Simulation summary

[DFT-r2SCAN] L12 TiIr3 (space group Pm-3m): mass density = 18.16 g/cm^3, energy of cohesion = 7.30 eV/atom, total density of states (TDOS) at EF = 0.669 per eV per atom
[DFT-PBE] B20 RhSn: V/N = 17.6 Å³/atom [measured: volume 16.92 Å³/atom (diffraction)]
[DFT-r2SCAN] LuZrNi2 (space group Amm2): bulk modulus K = 116 GPa
[r2SCAN+U] MnSnO3 (space group R3c): V/N = 11.8 Å³/atom [measured: MnSnO3 (R-3): volume 12.02 Å³/atom (diffraction)]
[DFT-r2SCAN] wurtzite LiCl: enthalpy of formation = -2.07 eV/atom [measured: LiCl (Fm-3m): formation enthalpy -408.3 kJ/mol (at 298 K)]
[DFT-r2SCAN] NaGaSi2N4 (space group Pc): magnetic moment per atom = 0.00 μB/atom
[DFT-HSE06] Ba3Th2O7 (space group I4/mmm): enthalpy of formation = -3.23 eV/atom
[DFT-r2SCAN] LiScS2 (space group Pm): V/N = 18.1 Å³/atom